First-principles data

Task: estimate the PBE+D3 result for ordered Sn0.5Ge0.5O2 (space group Cmmm) (uniaxial strain ε = +1.2% along [010]).
Answer: mean atomic volume 11.3 A^3/atom

Task: estimate the PET-OMat-S (machine-learned potential) result for Co4C2AsCl (space group P-6m2) (pressurized to 4 GPa).
Answer: mean atomic volume 10.8 A^3/atom

Q: What does MACE-MPA-0 (machine-learned potential) give for CaMgF4 (space group Cmmm) (uniaxial strain ε = +1.2% along [100])?
A: The mean atomic volume is 14.0 A^3/atom.

As measured, TaSi2 (P6422) has a volume of 14.47 Å³/atom (diffraction).
Task: estimate the DFT-PBEsol result for tantalum disilicide (space group I4/mmm).
Answer: mean atomic volume 14.4 A^3/atom

Q: What does rev-vdW-DF2 give for tellurium dibromide (space group P4_2/mnm)?
A: The mean atomic volume is 40.5 A^3/atom.

Q: What does SevenNet-0 (machine-learned potential) give for MgZn2O3 (space group Cm) (ε_biax = -1.2% in the (100) plane)?
A: The mean atomic volume is 12.2 A^3/atom.

Q: What does CHGNet 0.3.0 (machine-learned potential) give for InCu7O4 (space group P2/m)?
A: The mean atomic volume is 13.7 A^3/atom.

Task: estimate the PET-OMAD-S (machine-learned potential) result for Hf3Nb2C5 (space group R-3m).
Answer: mean atomic volume 11.7 A^3/atom

Task: estimate the revPBE result for ordered Al0.5Ga0.5N (space group P3m1).
Answer: mean atomic volume 11.4 A^3/atom

Q: What does DFT-PBE give for ScLuAl2O6 (space group P-3m1)?
A: The mean atomic volume is 10.9 A^3/atom.

Task: estimate the MACE-MPA-0 (machine-learned potential) result for Ta6NbC7 (space group Immm) (ε_biax = +0.5% in the (001) plane).
Answer: mean atomic volume 11.3 A^3/atom

Q: What does PET-OMAD-S+D3(BJ) (machine-learned potential) give for Ga3Al4As7 (space group R3m) (ordering with R3m symmetry, 14% of pairs unlike)?
A: The mean atomic volume is 22.1 A^3/atom.

Task: estimate the GFN1-xTB (tight binding) result for WMoSSe3 (space group P3m1).
Answer: mean atomic volume 18.8 A^3/atom

As measured, MgTe (P63mc) has a volume of 32.42 Å³/atom (diffraction).
Task: estimate the PBE+D3(BJ) result for wurtzite magnesium telluride.
Answer: mean atomic volume 33.0 A^3/atom

Q: What does DFT-PBEsol give for Pb4SnSe5 (space group I4/mmm) (ε_biax = +1.6% in the (001) plane)?
A: The mean atomic volume is 28.8 A^3/atom.

Experimentally, unstrained TiO2 (P42/mnm) has a volume of 10.41 Å³/atom (diffraction).
Task: estimate the Buckingham (force field) result for columbite titanium dioxide (uniaxial strain ε = +0.8% along [001]).
Answer: mean atomic volume 10.0 A^3/atom

Task: estimate the DFT (r2SCAN) result for PtPdGeSi (space group Pm) (+0.8% uniaxial strain along [100]).
Answer: mean atomic volume 15.7 A^3/atom

Measurements on unstrained AgBr (Fm-3m) find a volume of 24.04 Å³/atom (diffraction).
Q: What does PBEsol+D3(BJ) give for silver bromide (space group F-43m) (ε_biax = +1.5% in the (001) plane)?
A: The mean atomic volume is 27.9 A^3/atom.

When unstrained Cs2SnI6 (Fm-3m) is measured, the volume is 43.67 Å³/atom (293 K, diffraction).
Q: What does PET-MAD-S 1.6+D3(BJ) (machine-learned potential) give for Cs2SnI6 (space group Fm-3m) (-2% biaxial strain in the (001) plane)?
A: The mean atomic volume is 42.2 A^3/atom.

Task: estimate the MACE-MPA-0 (machine-learned potential) result for BaPbH6 (space group R-3m) (pressurized to 8 GPa).
Answer: mean atomic volume 11.9 A^3/atom

Q: What does DFT-PBEsol give for NaAuC2N2 (space group R-3) (pressurized to 2.5 GPa)?
A: The mean atomic volume is 15.5 A^3/atom.

Q: What does DFT (LDA) give for Ga4Te2SeS (space group P3m1)?
A: The mean atomic volume is 25.7 A^3/atom.

Task: estimate the PET-OMat-S (machine-learned potential) result for ZrAgGe (space group I4/mmm).
Answer: mean atomic volume 18.8 A^3/atom

Task: estimate the MACE-MPA-0+D3(BJ) (machine-learned potential) result for InGaSSe (space group P3m1) (ε_biax = -2.4% in the (0001) plane).
Answer: mean atomic volume 25.0 A^3/atom

Q: What does rVV10 give for PbSrTi2O6 (space group P4mm) (uniaxial strain ε = +3% along [110])?
A: The mean atomic volume is 12.7 A^3/atom.

Task: estimate the MACE-MPA-0 (machine-learned potential) result for LuAg2GaO4 (space group P1).
Answer: mean atomic volume 14.1 A^3/atom

In the lab, unstrained NaI (Fm-3m) shows a volume of 33.90 Å³/atom (diffraction).
Q: What does DFT-PBEsol give for sodium iodide (space group Fm-3m) (ε_biax = -1% in the (111) plane)?
A: The mean atomic volume is 32.5 A^3/atom.

Measurements on Ca3NBi (Pm-3m) find a volume of 23.36 Å³/atom (diffraction).
Q: What does DFT (r2SCAN) give for antiperovskite Ca3NBi (space group Pm-3m)?
A: The mean atomic volume is 23.5 A^3/atom.

Measurements on unstrained Sb2O3 (Fd-3m) find a volume of 17.17 Å³/atom (diffraction).
Task: estimate the r²SCAN+D3(BJ) result for cubic antimony trioxide (ε_biax = +1% in the (001) plane).
Answer: mean atomic volume 17.1 A^3/atom

Q: What does rev-vdW-DF2 give for NbSbBr (space group P-6m2)?
A: The mean atomic volume is 23.5 A^3/atom.

Q: What does LAK give for Zr4Ru2N (space group Fd-3m) (at 4 GPa)?
A: The mean atomic volume is 17.2 A^3/atom.

Task: estimate the CHGNet 0.3.0 (machine-learned potential) result for Mo6SbS8 (space group R-3) (ε_biax = +4.5% in the (0001) plane).
Answer: mean atomic volume 20.2 A^3/atom